Computed values

Calculations on KUTaO6 in No. 67 with DFT (r2SCAN) yield an atomic volume of 21.3 Å3/atom.

Calculations on LaHSe in No. 194 with r2SCAN+rVV10 yield a net magnetic moment μ of 0.00 μ_B/atom.

With hybrid DFT (HSE06), we obtain for TlSiTe2 in No. 121 a calculated energy gap of 1.75 eV.

Calculations on Rb3Na2Y5O10 in No. 12 with DFT (r2SCAN) yield an atomic volume of 16.1 Å3/atom.

With DFT-PBEsol, we obtain for K4PbO3 in No. 2 a calculated energy gap of 2.28 eV.

Calculations on ThCoC2 in No. 38 with DFT (r2SCAN) yield a D_calc of 9.96 g cm⁻³, a signed distance to the hull of all other phases (positive above) of -35 meV atom⁻¹, an atomisation energy per atom of 6.80 eV atom⁻¹ and an electronic DOS g(E_F) of 0.48 per eV per atom.

With DFT-PBE, we obtain for CoMnO4H in P2/m an atomic volume of 8.0 Å3/atom.

With DFT (r2SCAN), we obtain for LiLuW2O8 in No. 82 a net magnetic moment μ of 0.00 μ_B/atom.

Calculations on AgIn3Bi in No. 129 with DFT (r2SCAN) yield a D_calc of 8.09 g cm⁻³, a signed distance to the hull of all other phases (positive above) of 40 meV atom⁻¹, an atomisation energy per atom of 2.50 eV atom⁻¹ and an electronic DOS g(E_F) of 0.36 per eV per atom.

Calculations on LaIrIn in No. 189 with DFT-PBE yield a shear modulus μ of 30.3 GPa and an E-modulus of 82 GPa.

Calculations on V5B4S4 in Pm with DFT-PBE yield an E_form of -0.80 eV atom⁻¹.

With DFT (r2SCAN), we obtain for LuMo2Al4 in No. 139 a D_calc of 6.69 g cm⁻³, an atomisation energy per atom of 4.69 eV atom⁻¹ and an electronic DOS g(E_F) of 0.42 per eV per atom.

Calculations on BaSi5PN9 in No. 8 (gap: G0W0, wavelength: 589, thickness: 500) with G₀W₀@r2SCAN yield a one-shot GW gap E_g to which the spectrum is adjusted of 6.02 eV.

Calculations on CsRbPa2S6 in Fm-3m with r2SCAN+rVV10 yield a net magnetic moment μ of 0.00 μ_B/atom.

With hybrid DFT (HSE06), we obtain for LiCaAlF6 (LiCAF) an atomic volume of 11.7 Å3/atom. In experiments on it, the volume is 11.63 Å³/atom (diffraction).

Calculations on PtAu8In in No. 65 with DFT (r2SCAN) yield a net magnetic moment μ of 0.00 μ_B/atom.